{"compound": "ordered In0.5Ga0.5N", "space_group": "R-3m", "experiment": "In0.5Ga0.5N (alloy, wurtzite, P63mc): band gap 1.75 eV (film, 295 K, optical absorption)", "method": "PBE", "computed band gap [eV]": 0.62}
{"compound": "GaAl2SbAs2", "space_group": "I-4m2", "method": "r2SCAN", "hole effective mass (harmonic mean over directions) [m₀]": 0.193}
{"compound": "fcc titanium", "experiment": "Ti (P63/mmc): plasma energy 2.52 eV (Drude fit by eye to infrared optical constants), Poisson's ratio 0.34 (>99% purity), longitudinal speed of sound 6100 m/s (typical value), transverse speed of sound 3.19 km/s", "method": "PBEsol", "second-order elastic constant C44 [GPa]": 60.59, "orientationally averaged unscreened plasma frequency [eV]": 6.023, "orientationally averaged ρλ figure of merit [10⁻¹⁶ Ω m²]": 5.262, "νH": 0.355, "polycrystalline longitudinal elastic wave velocity vl [km/s]": 5.875, "vt (polycrystal) [km/s]": 2.782}
{"compound": "HgS (mercury(II) sulfide)", "space_group": "P6_3mc", "method": "PBEsol", "Voigt–Reuss–Hill shear modulus [GPa]": 15.71, "aggregate Young's modulus Y (VRH) [GPa]": 43.34, "second-order elastic constant C11 [GPa]": 82.78, "second-order elastic constant C12 [GPa]": 53.06, "second-order elastic constant C13 [GPa]": 43.87, "second-order elastic constant C33 [GPa]": 92.52}
{"compound": "ZnO", "space_group": "F-43m", "system": "+2.25% biaxial strain in the (001) plane", "experiment": "unstrained ZnO (zinc blende, F-43m): band gap 3.27 eV", "method": "r2SCAN+rVV10", "computed band gap [eV]": 0.98}
{"compound": "zincblende aluminum monophosphide", "space_group": "F-43m", "experiment": "density 2.36 g/cm³ (sphalerite, X-ray density), a = 5.45 Å (300 K)", "method": "PBEsol", "density [g/cc]": 2.355, "average nearest-neighbor distance [Å]": 2.368, "a [Å]": 5.468, "average of the 4 shortest interatomic distances from the Al site [Å]": 2.368}
{"compound": "anatase titanium(IV) oxide", "system": "(110) in-plane biaxial strain of +4.5%", "experiment": "unstrained TiO2 (anatase, I41/amd): band gap 3.2 eV", "method": "LDA", "computed band gap [eV]": 2.05}
{"compound": "B4As3N", "space_group": "P-43m", "method": "LDA", "polycrystalline longitudinal elastic wave velocity vl [km/s]": 8.559, "vt (polycrystal) [km/s]": 5.426, "elastic Debye temperature θD [K]": 794.1}
{"compound": "zincblende Si0.5Ge0.5", "experiment": "Si0.5Ge0.5 (diamond-type random alloy, Fd-3m): highest zone-centre phonon 490 cm⁻¹ (film, 300 K, Raman scattering)", "method": "Tersoff (force field)", "remark": "without LO-TO splitting", "highest-frequency Γ mode without LO–TO splitting [cm-1]": 447}
{"compound": "LiHgP", "space_group": "F-43m", "method": "PBEsol", "Voigt–Reuss–Hill shear modulus [GPa]": 35.33, "aggregate Young's modulus Y (VRH) [GPa]": 88.76, "second-order elastic constant C11 [GPa]": 98.93, "second-order elastic constant C12 [GPa]": 41.52, "second-order elastic constant C44 [GPa]": 40.60, "νH": 0.256}
{"compound": "TiSiC2", "space_group": "R3m", "method": "PW91", "computed band gap [eV]": 1.28}
{"compound": "Cd-Pt compound CdPt", "space_group": "P-6m2", "method": "PET-OMAD-S (machine-learned potential)", "bulk modulus B0 [GPa]": 156}